moganite-type AlPO4 (P2/c): theory against experiment

### Volume
| source | value | notes |
|---|---|---|
| lab | 12.82 Å³/atom | 300 K, diffraction |
| r2SCAN meta-GGA | 12.87 Å³/atom | calculated |